Formula  Symmetry  System  Theory  Result  experiment
W(NH3)O3  Pc, no. 7  -  r²SCAN+rVV10  E_f -1.40 eV atom⁻¹  -
Ni2CrCl6  C2/m  -  r²SCAN+U+rVV10  E_f -1.12 eV atom⁻¹  -
Al2Mo3N6  P63/mcm, no. 193  -  DFT-r2SCAN  computed Eg (direct) 0.92 eV  -
α-LiAlO2  -  neutral vacant O site (Va_O), O-rich  DFT-r2SCAN  energy of formation 7.36 eV  -
Ni2O  Pn-3m  -  DFT-r2SCAN  mass density 6.51 g/cc; cohesive energy (E_coh) 4.50 eV atom⁻¹; N(EF) 0.377 per eV per atom  -
NaLiCdSnS4  P2/m, no. 10  -  HSE06+D3  E_f -0.96 eV atom⁻¹  -
HgIn2Se4  I-4  -  DFT-HSE06  computed E_gap 1.45 eV  band gap 1.45 eV
CoCrCl6  R3, no. 146  -  r²SCAN+U+rVV10  energy barrier for interlayer sliding 0.90 meV Å⁻²  -